Measurements on Ge2Sb2Te5 (P-3m1) find a = 4.25, c = 17.27 Å (selected-area electron diffraction) and a density of 6.35 g/cm³ (trigonal, single crystal, X-ray density). hexagonal Ge2Sb2Te5 (P-3m1) was studied in rev-vdW-DF2, where its a equals 4.269 Å, its c-axis lattice parameter equals 17.16 Å, its density ρ equals 6.296 g/cm^3, its nearest-neighbor distance averaged over all atoms equals 2.993 Å, its shortest Sb–neighbor distance in the first coordination shell equals 3.005 Å and its longest center-to-vertex distance in the Sb coordination polyhedron equals 3.193 Å.
Ge2Y2Te5 (P-3m1) (-1.5% biaxial strain in the (0001) plane) was studied in r2SCAN+rVV10, where its theoretical electronic band gap equals 1.06 eV.
Ba2TiSnO6 (Fm-3m) was studied in PBEsol, where its theoretical E_g^dir equals 3.031 eV.
Within GFN1-xTB (tight binding), Ga4PAs3 (Fmm2) is found to have a ΔE relative to the Pmm2 configuration of -1.695 meV/atom.
Be4TiV (F-43m) (+0.8% biaxial strain in the (110) plane) was studied in PBEsol, where its density ρ equals 3.582 g/cm^3, its nearest-neighbor distance averaged over all atoms equals 2.339 Å, its shortest V–neighbor distance in the first coordination shell equals 2.598 Å, its longest center-to-vertex distance in the V coordination polyhedron equals 2.743 Å and its out-of-plane strain normal to (110) equals -0.393 %.
MgSeO4 (Cmcm) (on the lattice of MgCrO4) was studied in r2SCAN0, where its theoretical E_g^dir equals 6.277 eV.
ordered Ge0.25Si0.75O2 (Fmm2) was studied in vdW-DF-cx (remark: doubtful), where its harmonic mean of the directional hole effective masses equals 1.562 m0.
Mg6S5Te (P3m1) was studied in MACE-MPA-0 (machine-learned potential), where its formation energy per atom equals -1.31 eV/atom.
Within PBEsol, ordered W0.25Mo0.75 (P2/m) (+3% uniaxial strain along [100]) is found to have an average DOS within approximately ±0.2 eV of the Fermi level of 0.581 states/eV per atom, a mean carrier speed at the Fermi energy of 6.969 10⁵ m/s, a strain energy per atom of 11.87 meV/atom and a σ_uniaxial (tensile > 0) of 8.719 GPa.
Li2CdGeO4 (C2/m) was studied in HSE06@PBE, where its theoretical electronic band gap equals 3.59 eV.
ordered MoSe0.5Te1.5 (P3m1) (-0.8% uniaxial strain along [0001]) was studied in rev-vdW-DF2, where its avg. transverse strain ε_T equals 0.062 %.
In2GeSiO7 (Cm) (-2% biaxial strain in the (010) plane) was studied in PBEsol, where its strain energy per atom equals 5.007 meV/atom and its mean in-plane normal stress in the tension-positive convention equals -3.176 GPa.
NiCuAl (F-43m) was studied in PBEsol, where its lowest zone-center optical phonon frequency (negative if imaginary) equals 204.4 cm-1.
Within PBE, PtP2 (Pa-3) (on the lattice of PtAs2) (remark: doubtful: the gap is so narrow that the bands may be inverted) is found to have an electron effective mass of 0.12 m0.
When PbFCl (P4/nmm) at ambient pressure is measured, the volume is 20.32 Å³/atom (diffraction). matlockite (PbFCl) (at 4 GPa) was studied in SCAN, where its atomic volume equals 19.0 Å3/atom.
AlCu (P-6m2) (-1% uniaxial strain along [1-100]) was studied in LDA, where its average DOS within approximately ±0.2 eV of the Fermi level equals 0.225 states/eV per atom, its mean carrier speed at the Fermi energy equals 8.107 10⁵ m/s and its strain energy per atom equals 0.680 meV/atom.